First-principles data

With PET-OMat-S (machine-learned potential), we obtain for Mg4Zn4Se7Te [P3m1] a B_0 of 47 GPa. Calculations on C6H4F8N2O6 [P-1] (+0.8% biaxial strain in the (100) plane) with HISS (remark: doubtful) yield an effective mass of electrons of 7.77 mₑ. Calculations on SrRuO3 [I4/mcm] with SevenNet-0 (machine-learned potential) yield an atomic volume of 12.5 Å3/atom. As measured, SrRuO3 (Pnma) has a volume of 12.08 Å³/atom (diffraction). With r2SCANh, we obtain for InAl₇As₇P [Cm, #8] a calculated E_g (direct) of 2.261 eV. Calculations on Cd₂SnPbPAs₃ [P1, #1] (biaxially strained by +3% in the (001) plane) with DFT (PBEsol) yield a unit-cell parameter a of 6.251 Å, a lattice constant b of 6.292 Å, a lattice parameter c of 7.299 Å, a density ρ of 5.854 g/cm3, an avg. NN distance r_NN of 2.602 Å and a shortest Sn nearest-neighbour distance of 2.549 Å. With PET-OMAD-S (machine-learned potential), we obtain for V₅Mo₃ [P4/mmm, #123] a formation energy from the elements of -0.11 eV/atom. Calculations on Sc8Mn3SnN2 [Amm2] with PET-OMat-S (machine-learned potential) yield a formation energy from the elements of -0.41 eV/atom. Calculations on HfNb₂Si₂C₅ [R3m, #160] (biaxially strained by -3% in the (0001) plane) with r2SCAN meta-GGA yield a N(E) within ~0.2 eV of E_F of 0.379 states/eV per atom, a strain-induced change in total energy of 29.48 meV per atom and a mean in-plane stress σ_∥ (positive = tensile) of -12.51 GPa.